Computed values

| Crystal | Space group | Case | Theory | Remark | Result | measured |
|---|---|---|---|---|---|---|
| AsCuFPb | P4/nmm | - | DFT (r2SCAN) | - | DOS near E$_F$ (about ±0.4 eV) 0.320 states/eV per atom | - |
| intermetallic AuAg$_2$ | Fddd | - | r2SCAN-L | - | DOS near E$_F$ (about ±0.4 eV) 0.281 states/eV per atom | - |
| WMo2AlN4 | P3m1 | neutral Mo vacancy (site 1 of 2), 32-atom cell | hybrid DFT (HSE06) | - | DOS near E$_F$ (about ±0.4 eV) 0.276 states/eV per atom | - |
| intermetallic TaW$_2$Mo$_3$ | P4/mmm | - | DFT-PBEsol | - | DOS near E$_F$ (about ±0.4 eV) 0.498 states/eV per atom | - |
| cobalt zirconium silicide Co$_2$ZrSi$_2$ | I4/mmm | Sr$_\text{Zr}$, on 1 of 5 sublattice sites | DFT-PBEsol | - | DOS near E$_F$ (about ±0.4 eV) 0.579 states/eV per atom | - |
| Sr5RhAg2 | P-1 | Ru substituting for Rh, 1 in 4 | HSEsol | - | DOS near E$_F$ (about ±0.4 eV) 0.516 states/eV per atom | - |
| lanthanum zirconium oxide La$_3$ZrO | Pm$\bar{3}$m | - | optB88-vdW | - | DOS near E$_F$ (about ±0.4 eV) 1.082 states/eV per atom | - |
| SSe$_3$SnTi | Cm | - | SG4 | doubtful | DOS near E$_F$ (about ±0.4 eV) 0.325 states/eV per atom | - |
| L21 AlCo$_2$Fe | - | - | DFT (LDA) | - | DOS near E$_F$ (about ±0.4 eV) 0.552 states/eV per atom; spin polarisation near the Fermi level -19.75 %; maximum spin magnetic moment on a single atom 2.681 μB | CoFe0.5Al0.5 (Pm-3m): ordered moment 2.68 μB (film, 10 nm, for Fe, 300 K, XMCD sum rules) |
| ordered Ta$_{0.5}$Nb$_{0.5}$C | P4/nmm | Ti$_\text{Nb}$, on 1 of 8 sublattice sites | hybrid DFT (HSE06) | - | DOS near E$_F$ (about ±0.4 eV) 0.275 states/eV per atom | - |
| intermetallic Y$_3$Rh$_2$AuIn$_3$ | P$\bar{6}$2m | Cd$_\text{In}$, 11.1% Cd substitution | hybrid DFT (HSE06) | - | DOS near E$_F$ (about ±0.4 eV) 0.520 states/eV per atom | - |
| Cl$_{10}$K$_4$OW$_2$ | Fmmm | S$_\text{Cl}$ (3-fold site), on 1 of 20 sublattice sites | DFT (r2SCAN) | - | DOS near E$_F$ (about ±0.4 eV) 0.507 states/eV per atom | - |
| intermetallic Ta$_2$RuCo$_5$ | Cmmm | Ag$_\text{Ru}$, on 1 of 4 sublattice sites | r2SCAN+rVV10 | - | DOS near E$_F$ (about ±0.4 eV) 0.883 states/eV per atom | - |
| titanium zirconium tantalum selenide TiZr$_2$TaSe$_8$ | C2/m | - | r2SCAN+D3(BJ) | - | DOS near E$_F$ (about ±0.4 eV) 0.356 states/eV per atom | - |
| Rh2PtCuAl8 | C222 | - | DFT (r2SCAN) | doubtful: the cell's symmetry or starting geometry may have kept it from a lower structure | DOS near E$_F$ (about ±0.4 eV) 0.371 states/eV per atom | - |
| Ta3TiV2C6 | P3m1 | Si substituting for C (site 2 of 6), 1 in 24 | DFT (r2SCAN) | doubtful: the cells may differ in a second way, such as a distortion that only some of them made, so their differences needn't come from the stated change | DOS near E$_F$ (about ±0.4 eV) 0.374 states/eV per atom | - |
| intermetallic Sc$_2$Mn$_3$Al | R$\bar{3}$m | Mg$_\text{Sc}$, on 1 of 8 sublattice sites | DFT (r2SCAN) | - | DOS near E$_F$ (about ±0.4 eV) 0.843 states/eV per atom | - |
| molybdenum boride Mo$_3$B$_2$ | P4/mbm | Y$_\text{Mo}$ (6-fold site), on 1 of 18 sublattice sites | DFT-PBEsol | - | DOS near E$_F$ (about ±0.4 eV) 0.499 states/eV per atom | - |
| niobium molybdenum tungsten selenide NbMoWSe$_6$ | Cm | - | DFT (r2SCAN) | - | DOS near E$_F$ (about ±0.4 eV) 0.360 states/eV per atom | - |
| intermetallic Sc$_2$RuCo | P4/mmm | Mn$_\text{Co}$, on 1 of 8 sublattice sites | DFT (r2SCAN) | - | DOS near E$_F$ (about ±0.4 eV) 0.576 states/eV per atom; spin polarisation near the Fermi level -26.75 %; net spin magnetization integrated over the cell 5.867 μB; maximum spin magnetic moment on a single atom 3.725 μB | - |
| TaWS3Se | Pm | Te substituting for S (site 6 of 6), 1 in 12 | optB88-vdW | doubtful: the cells may differ in a second way, such as a distortion that only some of them made, so their differences needn't come from the stated change | DOS near E$_F$ (about ±0.4 eV) 0.450 states/eV per atom | - |
| PdAuSnBi | P3m1 | neutral Pd vacancy, 36-atom cell | hybrid DFT (HSE06) | - | DOS near E$_F$ (about ±0.4 eV) 0.367 states/eV per atom | - |
| intermetallic CaMgAgGa | F$\bar{4}$3m | Au$_\text{Ag}$, on 1 of 8 sublattice sites | r2SCAN+SOC | - | DOS near E$_F$ (about ±0.4 eV) 0.411 states/eV per atom | - |
| Sc4BiTe2Se | P2/m | S substituting for Se, 1 in 4 | hybrid DFT (HSE06) | - | DOS near E$_F$ (about ±0.4 eV) 0.323 states/eV per atom | - |